Simulation summary

At the TPSS level, rock-salt CrN (remark: not the ground state) shows a net spin moment of 1.34 μ_B/atom.
According to DFT (PBEsol), BiLi$_{2}$NbO$_{6}$ (R3) has a CBM effective mass of 0.75 m₀.
According to PET-OMat-S (machine-learned potential), AgIn (P4/mmm) (+2.4% biaxial strain in the (001) plane) (remark: without LO-TO splitting) has a highest-frequency Γ mode without LO–TO splitting of 110 cm^-1.
According to r2SCAN+rVV10, MoSe$_{4}$Te$_{4}$W$_{3}$ (Pm) has a V/N of 24.5 Å³/atom.
At the DFT (PBEsol) level, B$_{2}$SiV$_{5}$ T2 phase shows a V/N of 10.9 Å³/atom. When B2SiV5 (I4/mcm) is measured, the volume is 11.38 Å³/atom (diffraction).
At the DFT (PBEsol) level, Br$_{3}$Cl$_{3}$Sc$_{2}$ (Pm) shows a formation energy of -1.97 eV atom⁻¹.
According to DFT (PBE), Al$_{4}$GaP$_{5}$ (I$\bar{4}$m2) (+1% isotropic strain within the (001) plane) has an E(ε) − E(0) of 1.599 meV/atom and a mean in-plane stress (negative in compression) of 1.250 GPa.
At the AM05 level, Al$_{2}$Te$_{3}$ (Cc) shows a computed band gap of 1.42 eV. As measured, Al2Te3 (phase not stated) has a band gap of 2.5 eV.
According to rigid-ion Morse (force field), Al$_{2}$BaO$_{6}$Zr (I$\bar{4}$2m) has a V/N of 10.8 Å³/atom.
According to r2SCAN+rVV10, ZrSiTe (P4/nmm) (-3% uniaxial strain along [110]) (remark: doubtful: it relaxed to a cell whose proportions differ from the given one's by over 8%) has an E(ε) − E(0) of 11.28 meV/atom and a σ$_{uniaxial}$ (tensile > 0) of -5.580 GPa.
At the r2SCAN meta-GGA level, Pt2GeSi (Pmc21) (remark: doubtful: it includes the strain energy of another functional's geometry) shows a formation energy of -0.57 eV atom⁻¹.
According to DFT-LDA, BN (P$\bar{6}$m2) (under biaxial strain of +1.6% in the (0001) plane, other dimensions fixed) has a computed band gap of 4.07 eV. When unstrained BN (P-6m2) is measured, the optical gap is 6.04 eV (deep-UV cryogenic micro-photoluminescence of the exciton).
At the DFT (PBE) level, NbNi9Ga2 (P4/mmm) (+2% biaxial strain in the (001) plane, other dimensions held) (remark: doubtful: the average over energy may be far from the value at the Fermi level itself, and can even change the other way) shows a DOS within ~0.4 eV of E$_{F}$ of 0.567 states/eV per atom.
At the DFT (PBE) level, Ge$_{2}$Hf$_{3}$Si$_{2}$Zr (Pm) shows a DOS within ~0.2 eV of E$_{F}$ of 0.261 states/eV per atom.
At the r2SCAN meta-GGA level, AsCoZr (F$\bar{4}$3m) shows a minimum optical phonon frequency ω$_{min}$ at the Γ point (imaginary modes negative) of 220.3 cm^-1.
According to PET-OMat-S (machine-learned potential), Ga2AlSb3 (C2/m) (+1% biaxial strain in the (001) plane) has an E(ε) − E(0) of 1.311 meV/atom and a mean in-plane stress (negative in compression) of 0.872 GPa.
According to DFT (PBEsol), O$_{6}$Sr$_{2}$TeZn (C2/m) (-0.75% isotropic strain within the (001) plane) (remark: doubtful) has a hole effective mass (harmonic mean over directions) of 1.149 m₀.
At the DFT (PBEsol) level, N$_{2}$VW (Pmm2) (at 2.5 GPa) shows a maximum first-shell W–neighbour separation r$_{max}$ of 2.137 Å and a relative volume change of -0.654 %.
According to PET-OMat-S+D3(BJ) (machine-learned potential), Mo4S3Se3Te2 (P3m1) (+1.6% biaxial strain in the (0001) plane) has an E(ε) − E(0) of 6.731 meV/atom and a mean in-plane stress (negative in compression) of 3.313 GPa.
According to MACE-MPA-0 (machine-learned potential), Al$_{2}$O$_{6}$SiZn (I4/m) has a formation energy of -2.06 eV atom⁻¹.
At the r2SCAN meta-GGA level, NaCl-type SeSn shows a V/N of 27.1 Å³/atom. Experiment gives SeSn (Fm-3m) a volume of 27.27 Å³/atom (diffraction).
According to WC, CoCu$_{4}$Pt (R$\bar{3}$m) has a DOS within ~0.2 eV of E$_{F}$ of 1.152 states/eV per atom, a spin polarization near the Fermi level of -61.02 % and a largest atomic spin magnetic moment of 1.587 Bohr magnetons.
According to Stillinger-Weber (force field), Zn2SSe (P3m1) (+0.75% uniaxial strain along [11-20]) has an E(ε) − E(0) of 0.317 meV/atom and a σ$_{uniaxial}$ (tensile > 0) of 0.572 GPa.
According to HSE06@PBE, Ag$_{2}$Cl$_{6}$Re (R$\bar{3}$) (-0.8% isotropic strain within the (0001) plane) has a computed band gap of 2.27 eV.
At the DFT (PBEsol) level, C$_{7}$NbTa$_{6}$ (Immm) (+1% isotropic strain within the (010) plane) shows a V/N of 11.1 Å³/atom.
At the DFT (PBEsol) level, wurtzite-derived N$_{2}$SiZn shows a V/N of 10.3 Å³/atom.
At the DFT (PBE) level, Co$_{8}$NbTa$_{3}$ (R3m) (ferromagnetic (11$\bar{2}$0) planes stacked antiferromagnetically) (remark: doubtful: it includes the strain energy of another functional's geometry) shows a ΔE vs. the FM-initialized calculation of 2.78 meV per Co atom.
According to DFT (PBE), Al$_{3}$Ta (I4/mmm) (keeping the HfAl$_{3}$ lattice) has a DOS within ~0.2 eV of E$_{F}$ of 0.206 states/eV per atom, an average v$_{F}$ of 3.480 10⁵ m/s, an orientationally averaged unscreened plasma frequency of 2.071 eV, a free-carrier plasma energy in the c direction of 2.244 eV, a ρ × λ (directional average) of 44.89 10⁻¹⁶ Ω m² and a ρ$_{0λ}$ within the basal plane of 50.88 10⁻¹⁶ Ω m².
At the PBE+D3 level, Ca$_{2}$CdGe (Fmmm) shows a DOS within ~0.4 eV of E$_{F}$ of 0.378 states/eV per atom.
At the DFT (PBEsol) level, CoAl2 (P-3m1) (at 4 GPa) shows a net spin moment of 0.11 μ_B/atom.
At the DFT (PBE) level, hexagonal close-packed Pt shows a lattice constant a of 2.760 Å, a lattice parameter c of 4.768 Å, a crystal density of 20.60 g/cc and a nearest-neighbor distance averaged over all atoms of 2.760 Å. Measurements on Pt (native platinum, Fm-3m) find a density of 21.5 g/cm³.
At the AM05 level, CaH$_{2}$ (Fm$\bar{3}$m) (at 4.5 GPa) shows a computed band gap of 0.00 eV.